Simulation summary

Compound & Space group & System & observed & Method & Calculated energy band gap [eV] \\
\hline
LaCuPb & P63mc & - & - & OFR2 & 0.00 \\
AlCu₂Y & Fm-3m, cubic & on the lattice of AlYAg2 & - & HSE06 hybrid DFT & 0.00 \\
wurtzite CdTe & P63mc & - & CdTe (P63mc): band gap 1.47 eV (film, UV-Vis absorption) & HSE06 hybrid DFT & 1.60 \\
ordered Ba₀.₅Sr₀.₅IrRh₂In₄ & P2/m, monoclinic & - & - & vdW-DF & 0.00 \\
La₂N₂Se₂Ti & I4/mmm, tetragonal & on the lattice of La2ZrN2Se2 & - & HSE12 & 1.21 \\
AuPt₃Si₆ & R-3m, rhombohedral & - & - & HSE06 hybrid DFT & 0.00 \\
AuNa₃Te₂ & I4₁32, cubic & +3.6% uniaxial strain along [111], other dimensions held & - & GLLB-SC & 3.82 \\
ordered Ca₂PCl₀.₅I₀.₅ & R-3m, rhombohedral & - & - & HSE06 hybrid DFT & 2.44 \\